Simulation summary

PBE predicts that the (11-20) surface of CdZn3S2Se2 [P3m1] (4.0 Å film) has an electron affinity of 3.51 eV.

HSE06 predicts that ZrOS [P213] has a calculated smallest direct gap of 4.289 eV.

MS2 predicts that a sheet of TaWS4 [Cm] (2 layers) has a density of states within about 0.2 eV of the Fermi level of 0.294 states/eV per atom.

MACE-MPA-0 (machine-learned potential) predicts that Se substituting for Cl in YOCl [P4/nmm] (under -1.5% of biaxial strain in the (001) plane, 1 in 8) (remark: doubtful: it relaxed to a cell whose proportions differ from the given one's by over 8%) has a substitution energy of 1.50 eV.

HSE06@PBE gives a 2D form of ordered InTe0.25Se0.25S0.5 [No. 8] (2 monolayers) (remark: doubtful) an ionization energy of 5.81 eV.

MACE-MPA-0 (machine-learned potential) predicts that the neutral point defect V_Al in cubic spinel zinc thioaluminate (vs. pure elements, 28 atoms/cell) has a defect formation energy of 6.06 eV.

PBE gives RhPb2 [No. 140] a volume of 22.8 Å³/atom. In the lab, RhPb2 (I4/mcm) shows a volume of 21.64 Å³/atom (diffraction).

r²SCAN+D3(BJ) predicts that a 2D form of Td-tungsten ditelluride (layer number N = 1) has a cleavage energy of 0.42 J/m2.

PBEsol predicts that Al4PSbAs2 [I-4] has an energy of formation of -0.36 eV/atom.

LDA predicts that ReSSe [P-3m1] has a calculated band gap of 0.00 eV. When ReSSe (alloy, P-1) is measured, the optical gap is 1.39 eV (exciton peak in optical absorption).

PBE gives the (11-20) surface of WC-type niobium nitride (4.4 Å thin film) a work function of 3.77 eV. As measured, NbN (phase not stated) has a work function of 3.92 eV.

PBE gives Pb3Si2GeC6 [No. 157] a hole mass (harmonic mean over directions) of 0.224 m_e, a shear modulus (Hill average) of 90.26 GPa, a Young's modulus (Hill average) of 219.2 GPa, a highest zone-centre vibration of the computed cell of 765.9 cm⁻¹ and an energy of mixing from PbSiC2 and PbGeC2 in the P3m1 structure of -5.890 meV/atom.

PBEsol predicts that the (111) surface of β-MgPd3 [No. 221] (9.0 Å thin film) has a mean distance to the nearest neighbour of 2.739 Å, a distance between the film's outermost nuclei of 6.775 Å and a shortest distance between two atoms of 2.729 Å.

PET-MAD-S 1.6 (machine-learned potential) gives the (110) surface of aluminum arsenide (10.0 Å thin film) a surface energy of 0.84 J/m2.

PBE predicts that Al12As9SbP2 [No. 6] has a calculated band gap of 1.29 eV.

PBE predicts that La4CuPtO8 [No. 65] (remark: doubtful: it includes the strain energy of another functional's geometry) has an energy of formation of -2.50 eV/atom.

r2SCAN predicts that the (110) surface of magnesium plumbide [No. 225] (19.6 Å thin film) (remark: doubtful: so small a gap may close between the k-points) has a calculated band gap of 0.04 eV.

PBEsol gives the (100) surface of Cu2NiSn [No. 59] (8.6 Å thin film) a work function of 4.76 eV.

PBE gives IrTe2 [P-3m1] a volume of 25.1 Å³/atom. In the lab, IrTe2 (C2) shows a volume of 23.77 Å³/atom (100 K, diffraction).

HSE06 predicts that the (11-20) surface of wurtzite copper(I) chloride [No. 186] (7.7 Å thin film) has a calculated band gap of 3.12 eV. As measured, bulk CuCl (F-43m) has a band gap of 3.35 eV (298 K, direct).

PET-MAD-S 1.6 (machine-learned potential) gives magnesium oxide a volume of 9.3 Å³/atom. In experiments on MgO (Fm-3m), the volume is 9.34 Å³/atom (296 K, diffraction).

r2SCAN predicts that the point defect In_Pb (5-fold site) in lanarkite (Pb2SO5) (dopant: In, 25%) has a net spin moment of the cell of 1 μB and a largest spin moment on one atom of 0.445 μB.

CHGNet 0.3.0 (machine-learned potential) predicts that the (100) surface of NaTaO3 [Cmcm] (7.2 Å film) has a surface energy of 0.26 J/m2.

SCAN predicts that a 2D form of ordered Sn0.5Ge1.5NBr has a calculated band gap of 0.98 eV.

PBEsol predicts that a neutral Sn vacancy in Sn2CSi5 [Cmm2] (32-atom cell, from the pure elements) has a defect formation energy of 1.36 eV.

HSE06 predicts that the (11-20) surface of CaGa2As2 [No. 166] (8.1 Å thin film) has an electron affinity of 3.19 eV.

PBEsol gives a 2D form of ordered In0.75Ga0.25Se0.25S0.75 (remark: doubtful) an electron affinity of 4.45 eV.

PBEsol predicts that ordered Mg0.5Zn0.5O [No. 123] has a volume of 9.5 Å³/atom.

PBEsol predicts that the (100) surface of Nb3V [No. 51] (6.4 Å thin film) has a work function of 3.84 eV.

PBE predicts that ordered Ga0.2Al0.8As [No. 160] (remark: without LO-TO splitting) has a top optical phonon of 372 cm-1.

PBE0@PBE predicts that the (11-20) surface of alumina [No. 160] (10.6 Å thin film) has an ionization energy of 8.39 eV.

r2SCAN gives the (11-20) surface of gallium selenide [No. 194] (13.4 Å thin film) (remark: doubtful: it includes the strain energy of another functional's geometry) a surface energy of 0.34 J/m2.